Simulation summary

[r2SCAN meta-GGA] YAB (YAl3(BO3)4) (R32), (10-11) surface, ending in O over O and B, from the bulk band edges: conduction band minimum below the vacuum level = 1.61 eV
[HSE06 hybrid DFT] TiSn3O8 (Immm), (001) surface plane, outermost layer 2 O, subsurface TiSn3O4, from the bulk band edges: conduction band minimum below the vacuum level = 4.82 eV
[r2SCAN meta-GGA] CaAl12Si4O27 (P-3), (10-10) surface plane, outermost layer O, subsurface AlO, O and O, from the bulk band edges: conduction band minimum below the vacuum level = 1.69 eV
[r2SCAN+rVV10] HfSe3 (Cmcm), (110) surface plane, outermost layer Se, subsurface Se and Hf, from the bulk band edges: conduction band minimum below the vacuum level = 4.77 eV
[r2SCAN meta-GGA] Zn2SeS (P-4m2), (100) surface plane, outermost layer ZnSe, subsurface ZnS, from the bulk band edges: conduction band minimum below the vacuum level = 3.95 eV
[HSE06 hybrid DFT] HoWB4 (Pbam), (100) surface plane, outermost layer B (out of HoWB), subsurface B, HoW (out of HoWB) and B, from the bulk band edges (remark: 4f levels left out): conduction band minimum below the vacuum level = 4.18 eV
[HSE06 hybrid DFT] Y2O2(SO4) (C2/c), (001) surface plane, outermost layer Y, subsurface O, from the bulk band edges: conduction band minimum below the vacuum level = -0.51 eV
[r2SCAN+U] delta-Mn2GeO4, (111) surface plane, outermost layer 2 O, subsurface MnO, from the bulk band edges: conduction band minimum below the vacuum level = 3.10 eV
[r2SCAN meta-GGA] α-B2O3 (P3121), (10-10) surface plane, outermost layer BO (out of BO2), subsurface BO, O, O, BO, B, BO2 and O, from the bulk band edges: conduction band minimum below the vacuum level = 1.70 eV
[HSE06 hybrid DFT] Sb3AsSe6 (P21/m), (10-1) surface, ending in Se over Sb, from the bulk band edges: conduction band minimum below the vacuum level = 4.76 eV
[HSE06 hybrid DFT] Ba2CdB6O12 (R-3), (0001) surface, ending in Ba over 3 O, from the bulk band edges: conduction band minimum below the vacuum level = 0.10 eV
[r2SCAN meta-GGA] Ba2Mg(BO3)2 (R-3m), (01-18) surface plane, outermost layer 2 O, subsurface B, from the bulk band edges: conduction band minimum below the vacuum level = -0.84 eV
[r2SCAN meta-GGA] SrNb8O14 (Pbam), (100) surface, ending in 3 O (out of 4 O) over O (out of 4 O), 4 Nb, SrO6, 4 Nb, 4 O and 4 O, from the bulk band edges: conduction band minimum below the vacuum level = 5.25 eV
[r2SCAN meta-GGA] olivine-type Na2ZnCl4, (010) surface plane, outermost layer a half-occupied layer of Na, subsurface Cl, from the bulk band edges: conduction band minimum below the vacuum level = 1.98 eV
[HSE06 hybrid DFT] B20 OsSi, (111) surface plane, outermost layer Si, subsurface 3 Os, from the bulk band edges: conduction band minimum below the vacuum level = 4.30 eV
[r2SCAN meta-GGA] monoclinic BaBiO3 (C2/m), (001) surface, ending in half a plane of Bi over 2 O, from the bulk band edges: conduction band minimum below the vacuum level = 3.24 eV
[HSE06 hybrid DFT] Cs3TbF6 (Fm-3m), (100) surface, ending in half a plane of Cs over F, from the bulk band edges (remark: 4f levels left out): conduction band minimum below the vacuum level = 0.15 eV
[r2SCAN meta-GGA] InSb(P2O7)2 (Pna21), (100) surface, ending in O over O, half a plane of O and O, from the bulk band edges: conduction band minimum below the vacuum level = 5.65 eV
[HSE06 hybrid DFT] Ca2AlSbO6 (P21/c), (010) surface, ending in 2 O over Ca, from the bulk band edges: conduction band minimum below the vacuum level = 2.81 eV
[HSE06 hybrid DFT] Sr2Sc2(B2O5)(BO3)2 (P-1), (102) surface plane, outermost layer O, subsurface O and 2 O, from the bulk band edges: conduction band minimum below the vacuum level = 0.48 eV
[HSE06 hybrid DFT] Ba2ErCl7 (P21/c), (010) surface plane, outermost layer Cl, subsurface Er, from the bulk band edges (remark: 4f levels left out): conduction band minimum below the vacuum level = 2.11 eV
[r2SCAN meta-GGA] luzonite Ga3AlAs4 (P-43m), (110) surface plane, outermost layer Ga2As2, subsurface GaAlAs2, from the bulk band edges: conduction band minimum below the vacuum level = 3.98 eV
[HSE06 hybrid DFT] Ag2MgSnS4 (I-4), (112) surface plane, outermost layer a half-occupied layer of S, subsurface 2 S and Ag2MgSn, from the bulk band edges: conduction band minimum below the vacuum level = 5.06 eV
[HSE06 hybrid DFT] Rb2Zn3S4 (Ibam), (011) surface plane, outermost layer ZnS, subsurface Rb, from the bulk band edges: conduction band minimum below the vacuum level = 2.17 eV
[HSE06 hybrid DFT] orthorhombic GeSe, (100) surface plane, outermost layer Ge, subsurface Se, from the bulk band edges: conduction band minimum below the vacuum level = 3.62 eV; vs experimental value: GeSe (Pnma): electron affinity 4.27 eV (ionisation energy less the band gap)
[r2SCAN+rVV10] WSeS (P-3m1), (0001) surface plane, outermost layer Se, subsurface W, Se and S, from the bulk band edges: conduction band minimum below the vacuum level = 4.30 eV
[r2SCAN+U] CaMn4Si5O15 (P-1), (1-11) surface, ending in O over Mn (out of MnSiO2), O (out of MnO), Mn (out of MnO), SiO2 (out of MnSiO2), O and O, from the bulk band edges: conduction band minimum below the vacuum level = 2.12 eV
[HSE06 hybrid DFT] Cd4TeSe3 (R3m), (10-116) surface plane, outermost layer Cd4TeSe3, subsurface Cd4TeSe3, from the bulk band edges: conduction band minimum below the vacuum level = 4.69 eV
[HSE06 hybrid DFT] Zr2Pt2GaBi (I-42d), (112) surface plane, outermost layer GaBi, subsurface Pt, from the bulk band edges: conduction band minimum below the vacuum level = 3.92 eV
[HSE06 hybrid DFT] BaCaAg2As2 (P-3m1), (10-11) surface plane, outermost layer a half-occupied layer of Ca, subsurface Ag, from the bulk band edges: conduction band minimum below the vacuum level = 2.02 eV
[r2SCAN meta-GGA] ScAl3C3 (P63/mmc), (10-12) surface plane, outermost layer a half-occupied layer of C, subsurface Al, from the bulk band edges: conduction band minimum below the vacuum level = 4.02 eV
[r2SCAN meta-GGA] Cu2ZnSiS4 (Pmn21), (010) surface, ending in Cu2S2 over SiS, from the bulk band edges: conduction band minimum below the vacuum level = 3.30 eV